crystal	space group	case	method	remark	result	measured
Co$_{4}$InSe$_{8}$	F$\bar{4}$3m	In$_{Co}^{0}$, supercell size: 26 atoms	HSE06 hybrid DFT	-	density of states within about 0.4 eV of the Fermi level 0.318 states/eV per atom	-
Au$_{3}$In$_{4}$	I$\bar{4}$3d	In$_{Au}^{0}$, supercell size: 28 atoms	HSE06 hybrid DFT	-	density of states within about 0.4 eV of the Fermi level 0.299 states/eV per atom	-
Co7Ge4	P-6m2	Cu substituting for Co (site 1 of 4), 1 in 21	DFT (PBEsol)	-	density of states within about 0.4 eV of the Fermi level 1.130 states/eV per atom; spin polarisation near the Fermi level -26.63 %; net spin moment of the cell 7.951 μB; largest spin moment on one atom 0.962 μB	-
Sc$_{2}$SbO$_{2}$	I4/mmm	-	HSE06 hybrid DFT	-	density of states within about 0.4 eV of the Fermi level 0.105 states/eV per atom	-
SrRuCuO$_{5}$	C2/c	V$_{Sr}^{0}$, supercell size: 32 atoms	r2SCAN+SOC	-	density of states within about 0.4 eV of the Fermi level 0.571 states/eV per atom	-
D03 Fe$_{3}$Ge	-	Ag$_{Ge}$, site fraction 1/8	r2SCAN meta-GGA	-	density of states within about 0.4 eV of the Fermi level 0.801 states/eV per atom; spin polarisation near the Fermi level -54.44 %; net spin moment of the cell 59.68 μB; largest spin moment on one atom 2.730 μB	-
MnCo2Ge	Fm-3m	-	TPSS	-	density of states within about 0.4 eV of the Fermi level 0.349 states/eV per atom; spin polarisation near the Fermi level 85.20 %; largest spin moment on one atom 3.053 μB	ordered moment = 3.25 μB (for Mn, XMCD)
VRu2Ni	P4/mmm	-	vdW-DF2	-	density of states within about 0.4 eV of the Fermi level 0.853 states/eV per atom	-
Mg$_{2}$La$_{8}$Ag$_{4}$ZnCu	P2/m	-	r2SCAN meta-GGA	-	density of states within about 0.4 eV of the Fermi level 0.967 states/eV per atom	-
MgLa$_{9}$Sn$_{2}$	P4/mmm	V$_{La}^{0}$ (site 4 of 4), supercell size: 24 atoms	HSE06 hybrid DFT	-	density of states within about 0.4 eV of the Fermi level 1.032 states/eV per atom	-
ZrIrCo$_{4}$	F$\bar{4}$3m	Co$_{Ir}^{0}$, supercell size: 24 atoms	r2SCAN meta-GGA	-	density of states within about 0.4 eV of the Fermi level 1.004 states/eV per atom; spin polarisation near the Fermi level -57.83 %; net spin moment of the cell 29.15 μB; largest spin moment on one atom 1.922 μB	-
LaPt$_{4}$CuGa$_{2}$	R$\bar{3}$m	Zn$_{Ga}$, site fraction 1/8	MS-PBEl	-	density of states within about 0.4 eV of the Fermi level 0.426 states/eV per atom	-
Nb$_{2}$VMo	F$\bar{4}$3m	-	DFT (PBEsol)	-	density of states within about 0.4 eV of the Fermi level 1.188 states/eV per atom	-
La$_{2}$Pd$_{2}$PAsO$_{2}$	P4mm	Si$_{As}$, site fraction 1/4	r2SCAN+SOC	-	density of states within about 0.4 eV of the Fermi level 0.356 states/eV per atom	-
Au$_{3}$Cu$_{7}$Ga$_{4}$	P$\bar{1}$	Au$_{Ga}^{0}$ (next to 4 Au and 6 Cu), supercell size: 28 atoms	r2SCAN meta-GGA	-	density of states within about 0.4 eV of the Fermi level 0.283 states/eV per atom	-
Ba2In5Al3	P-4m2	neutral Al vacancy (5-fold site), 30-atom cell	DFT-LDA	-	density of states within about 0.4 eV of the Fermi level 0.361 states/eV per atom	-
tetragonal Cu$_{3}$AsS$_{4}$	-	-	mBEEF	-	density of states within about 0.4 eV of the Fermi level 0.178 states/eV per atom	-
6H-barium ruthenium trioxide	-	Y$_{Ba}$ (site 1 of 2), site fraction 1/6	DFT (PBEsol)	-	density of states within about 0.4 eV of the Fermi level 0.617 states/eV per atom	-
Pd4Ag	C2/m	Li substituting for Pd (next to 4 Ag and 8 Pd), 1 in 28	DFT (PBEsol)	doubtful: it relaxed to a cell whose proportions differ from the given one's by over 8%	density of states within about 0.4 eV of the Fermi level 1.329 states/eV per atom	-
Np3Se4	I-43d	P substituting for Se, 12.5% P	AM05	-	density of states within about 0.4 eV of the Fermi level 2.585 states/eV per atom; spin polarisation near the Fermi level 94.25 %; net spin moment of the cell 24.98 μB; largest spin moment on one atom 3.947 μB	-
aluminium	I4/mmm	Ir$_{Al}$, Ir doping level: 3.12%	r2SCAN meta-GGA	-	density of states within about 0.4 eV of the Fermi level 0.361 states/eV per atom	-
CuAl2-type iron distannide	-	-	optB88-vdW	not the ground state	density of states within about 0.4 eV of the Fermi level 0.652 states/eV per atom; spin polarisation near the Fermi level -25.43 %; largest spin moment on one atom 1.758 μB	ordered moment = 1.6 μB (tetragonal, for Fe, neutron diffraction)
Fe$_{5}$Si$_{3}$	Im$\bar{3}$m	Mn$_{Fe}$ (next to 8 Fe), Mn doping level: 5%	PBEsol+SOC	-	density of states within about 0.4 eV of the Fermi level 0.571 states/eV per atom; net spin moment of the cell 14.54 μB; largest spin moment on one atom 2.472 μB; largest orbital moment on one atom, in size 0.050 μB	-
HfZr$_{4}$NbN$_{6}$	P3m1	S$_{N}$ (site 5 of 6), site fraction 1/18	DFT-LDA	-	density of states within about 0.4 eV of the Fermi level 0.356 states/eV per atom	-
Pd3Pt5Si2Ge6	Pm	neutral Pt vacancy (next to 4 Ge, 2 Pd, 2 Pt and 2 Si), 32-atom cell	r2SCAN meta-GGA	-	density of states within about 0.4 eV of the Fermi level 0.265 states/eV per atom	-
PtCu3	Pm-3m	-	optB88-vdW	-	density of states within about 0.4 eV of the Fermi level 0.538 states/eV per atom	-
HfNb$_{4}$N$_{5}$	I4/m	O$_{N}$ (next to 2 Hf and 4 Nb), site fraction 1/20	TM	-	density of states within about 0.4 eV of the Fermi level 0.321 states/eV per atom	-
CaLa$_{2}$Te$_{3}$	P$\bar{3}$m1	-	r2SCAN+SOC	-	density of states within about 0.4 eV of the Fermi level 0.470 states/eV per atom	-
SrRu$_{2}$GeP	I4mm	Co$_{Ru}$, site fraction 1/10	DFT (PBEsol)	-	density of states within about 0.4 eV of the Fermi level 0.426 states/eV per atom	-
Zr$_{2}$PdAu$_{3}$	P4mm	Cd$_{Pd}$, site fraction 1/4	r2SCAN meta-GGA	-	density of states within about 0.4 eV of the Fermi level 0.461 states/eV per atom	-
Nb$_{2}$WSi$_{6}$	C222	-	HSE06 hybrid DFT	-	density of states within about 0.4 eV of the Fermi level 0.216 states/eV per atom; shear modulus (Hill average) 168.6 GPa; Young's modulus (Hill average) 398.4 GPa; Poisson's ratio (Hill average) 0.181; longitudinal speed of sound in a polycrystal 7.822 km/s; transverse speed of sound in a polycrystal 4.880 km/s	-
BaPtBi (11$\bar{2}$0) surface	P6$_{3}$/mmc	film 4.7 angstroms in thickness	r2SCAN meta-GGA	-	density of states within about 0.4 eV of the Fermi level 0.728 states/eV per atom	-